Computed values

Task: estimate the PBEsol+SOC result for Sn₄Mn₄YLa₂ (Immm) (remark: not the ground state).
Answer: total magnetic moment per atom 1.26 μ_B/atom

Q: What does rMS-RPBEl give for In₅MnLa (P4/mmm) (+0.5% biaxial strain in the (100) plane)?
A: The total magnetic moment per atom is 0.44 μ_B/atom.

Task: estimate the LDA+U+SOC result for HgGdAsO (P4/nmm).
Answer: total magnetic moment per atom 1.74 μ_B/atom

Q: What does v2-sregTM give for RuTiBa₄O₈ (Cmmm)?
A: The total magnetic moment per atom is 0.14 μ_B/atom.

Q: What does PBEsol give for Fe₅Ge (Cmmm) (remark: doubtful: it relaxed to a cell whose proportions differ from the given one's by over 8%)?
A: The total magnetic moment per atom is 1.49 μ_B/atom.

Task: estimate the PBEsol result for Fe4CoAl2 (R-3m) (at 6 GPa).
Answer: total magnetic moment per atom 1.02 μ_B/atom

Task: estimate the r²SCAN0 result for Mn₂P₂O₇ (P2₁/c).
Answer: total magnetic moment per atom 0.91 μ_B/atom

Task: estimate the PBEsol result for VFe2Pt2 (C2/m) (remark: doubtful).
Answer: total magnetic moment per atom 0.90 μ_B/atom

Q: What does TM give for Co3Pd5 (P4/mmm) (+3% biaxial strain in the (001) plane, other dimensions held)?
A: The total magnetic moment per atom is 0.95 μ_B/atom.

Q: What does TASK give for AlCoNO (Pmc2₁) (remark: not the ground state)?
A: The total magnetic moment per atom is 0.75 μ_B/atom.

Task: estimate the vdW-DF-C09 result for Ni₈Pt (I4/mmm) (spins ferromagnetic).
Answer: total magnetic moment per atom 0.60 μ_B/atom

Task: estimate the GAM result for Ni₃Fe₃V₂ (Pmmm) (remark: doubtful).
Answer: total magnetic moment per atom 0.45 μ_B/atom

Task: estimate the r2SCAN result for CoRu₂Si (F4̄3m) (on the lattice of Fe2CoSi).
Answer: total magnetic moment per atom 0.81 μ_B/atom

Task: estimate the EV93 result for PtFe₂ (Fd3̄m) (spins parallel).
Answer: total magnetic moment per atom 1.83 μ_B/atom

Q: What does LDA give for Bi₃Cd₂MnS₆ (C2/m) (remark: not the ground state)?
A: The total magnetic moment per atom is 0.24 μ_B/atom.

Task: estimate the HSE06 result for MnNiV2O7 (C2) (-1.5% uniaxial strain along [001]) (remark: not the ground state; doubtful: it relaxed to a cell whose proportions differ from the given one's by over 8%).
Answer: total magnetic moment per atom 0.64 μ_B/atom

Q: What does MVS give for Ni2SiO4 (Fd-3m) (-1% uniaxial strain along [111])?
A: The total magnetic moment per atom is 0.57 μ_B/atom.

Task: estimate the sX-LDA result for Y₂NdO₄Cl (P4/mmm).
Answer: total magnetic moment per atom 0.38 μ_B/atom

Task: estimate the GAM result for Cr5Al2CN2 (R-3m) (spins ferromagnetic).
Answer: total magnetic moment per atom 0.73 μ_B/atom

Q: What does PBEsol give for BiEu₂Sb₂ (Immm) (+2% uniaxial strain along [010])?
A: The total magnetic moment per atom is 2.71 μ_B/atom.

As measured, CrNaSe2 (R-3m) at ambient pressure has a saturation moment per atom of 0.75 μB (single crystal, in a saturating field, 2 K, SQUID magnetometry).
Task: estimate the r2SCAN result for CrNaSe₂ (P3̄m1) (at 1.5 GPa).
Answer: total magnetic moment per atom 0.75 μ_B/atom

Task: estimate the r2SCAN result for WCo (Pm3̄m) (on the lattice of CoFe).
Answer: total magnetic moment per atom 1.07 μ_B/atom

Q: What does PBEsol give for V2MoO6 (P-31m) (on the lattice of Nb2MoO6)?
A: The total magnetic moment per atom is 0.44 μ_B/atom.

Task: estimate the PBEsol result for Mn₆CN₂ (P3̄1m) (at 10 GPa).
Answer: total magnetic moment per atom 1.08 μ_B/atom